First-principles data

Na11Pt2Au7 (Cm); GGA-PBEsol; calculated bandgap: 0.00 eV
LiInS2 (Pna21); DD-r2SCANH with spin-orbit coupling; calculated bandgap: 4.08 eV; vs experiment: band gap = 3.6 eV
GdY2H4 (R-3m); r²SCAN; calculated bandgap: 0.00 eV
Li2Cu(CN)3 (Cm); r²SCAN; calculated bandgap: 1.93 eV
Li3AgS2 (P42/mcm); HSE06; calculated bandgap: 3.15 eV
alpha-PtO2 (P-3m1); r²SCAN; calculated bandgap: 1.72 eV; vs experiment: PtO2 (P-3m1): band gap = 1.3 eV (film, optical)
LaCeFe2O6 (Pmc21); HSE06; calculated bandgap: 2.32 eV
BaHgGeSe4 (Ama2); HSE06; calculated bandgap: 2.13 eV; vs experiment: band gap = 2.49 eV (powder)
ScHBrCl (P63mc); r2SCAN+rVV10; calculated bandgap: 3.11 eV
Nd2PdO4 (I4/mmm); r²SCAN (remark: 4f levels left out); calculated bandgap: 0.00 eV
KMgInAs2 (P2/m); HSEsol; calculated bandgap: 1.18 eV
WFeSn (F-43m); HSE06; calculated bandgap: 0.87 eV
PdTeI4 (P21/c); optB86b-vdW; calculated bandgap: 0.28 eV
Mn5Ni6Cu4Sb5 (I-4); r²SCAN; calculated bandgap: 0.00 eV
NO3Cl (P21/m); r2SCAN+D4; calculated bandgap: 3.63 eV
EuTiNb2N4 (P-3m1); HSE06; calculated bandgap: 0.00 eV